DFT results

| Formula | Symmetry | Case | experimental value | Functional | Remark | Result |
|---|---|---|---|---|---|---|
| kesterite-type copper zinc tin sulfide | - | +3% uniaxial strain along [001] | - | r²SCAN+SOC | - | energy relative to the unstrained cell 3.064 meV/atom; uniaxial stress, positive in tension 1.707 GPa |
| η-manganese(II) nitride | I4/mmm, No. 139 | -2.4% uniaxial strain along [001], other dimensions held | - | LDA | - | net magnetic moment 0.00 μB per atom |
| 3R-silver gallium oxide | - | - | - | PBEsol on HSE06 bands + SOC | - | electron mobility at 300 K (mean over directions) 253.9 cm²/(V s); electron mobility at 300 K (in the basal plane) 196.1 cm²/(V s); electron mobility at 300 K (along c) 369.3 cm²/(V s); hole mobility at 300 K (mean over directions) 26.99 cm²/(V s); hole mobility at 300 K (in the basal plane) 27.48 cm²/(V s); hole mobility at 300 K (along c) 26.01 cm²/(V s) |
| Ru3Cu2Al5 | P4/mmm | - | - | optB88-vdW | - | volume 13.5 Å³ per atom |
| cubic BaSi₂ (barium disilicide) | P4₃32, No. 212 | +2.4% biaxial strain in the (001) plane, other dimensions held | BaSi2 (orthorhombic, Pnma): highest zone-centre phonon 486 cm⁻¹ (film, Raman microscopy) | PBEsol+D3(BJ)-ATM+SOC | without LO-TO splitting | highest zone-center phonon frequency 365 cm⁻¹ |
| cubic Ag₅Sr | F4̄3m, No. 216 | - | - | PET-OMAD-S (machine-learned potential) | - | lowest optical phonon at the zone centre (negative if imaginary) 52.92 cm⁻¹ |
| monoclinic ZrHfLa₂O₇ | Cm, No. 8 | at 5 GPa | - | r²SCAN+D3(BJ)-ATM | - | mean electronic relative permittivity 4.808; long-wavelength refractive index (mean over directions) 2.193 |
| rhombohedral GaZnSbTe | R3m, No. 160 | - | - | PBEsol | - | mean electron effective mass 0.04 electron masses |
| Zn4As2IBr | I-4 | - | - | TASK | - | calculated smallest direct gap 2.738 eV |
| stannite-type copper manganese tin selenide | - | +1% biaxial strain in the (001) plane | - | PBEsol | without LO-TO splitting | highest zone-center phonon frequency 232 cm⁻¹ |
| cubic Rh₂Zn | Fd3̄m, No. 227 | on the lattice of MgRh2 | - | vdW-DF-cx | doubtful | density of states within about 0.2 eV of the Fermi level 1.205 states/eV per atom |
| monoclinic HfCu₂S₃ | P2₁/m, No. 11 | - | - | r2SCAN | - | volume 19.0 Å³ per atom |
| CrFe2ZnN | P4/mmm | - | - | MACE-MPA-0 (machine-learned potential) | - | volume 11.0 Å³ per atom |
| orthorhombic BaSiN₂ | Cmce, No. 64 | - | optical gap 4.1 eV (roughly, at an unstated temperature) | r²SCAN0 | - | calculated band gap 5.19 eV |
| V6WMo | Amm2 | - | - | LDA | - | calculated band gap 0.00 eV |
| Y2CuSn | P4/mmm | on the lattice of Y2AgSn | - | r2SCAN | - | resistivity times mean free path, ρλ (in the basal plane) 14.26 10⁻¹⁶ Ω m²; resistivity times mean free path, ρλ (along c) 16.89 10⁻¹⁶ Ω m² |